When RuCaO3 [#63] is calculated with HSE03, the theoretical band gap is 0.0 eV. In experiments on RuCaO3 (Pnma), the band gap is 0 eV (a metal, no gap).
When PbLi4Se2I2 [#123] (uniaxial strain ε = +2.4% along [100]) is calculated with HSE06@PBE, the theoretical band gap is 1.3 eV.
When α-Ga2O3 [R-3c] (-0.8% biaxial strain in the (0001) plane) is calculated with RPBE, the theoretical band gap is 3.0 eV. Experimentally, unstrained Ga2O3 (α, corundum, R-3c) has a band gap of 5.1 eV.
We ran rVV10 on Cr2Ti3N5 [#12] ((010) plane strained biaxially by +1.6%) and found that its theoretical band gap is 0.0 eV.
We ran r2SCAN on Ta2O5 [#65] (P2/m starting geometry) and found that its theoretical band gap is 2.7 eV. Measurements on Ta2O5 (phase not stated) find a band gap of 4.0 eV (approximate).
We ran RPBE on PtCo [#221] and found that its theoretical band gap is 0.0 eV. Experiment gives PtCo (phase not stated) a band gap of 0 eV (metallic, no gap).
We ran LDA on VWGe2Si2 [P4/mmm] (-1% biaxial strain in the (001) plane) and found that its theoretical band gap is 0.0 eV.
We ran PBEsol+SOC on Cu2BaAs2 [#139] and found that its theoretical band gap is 0.0 eV.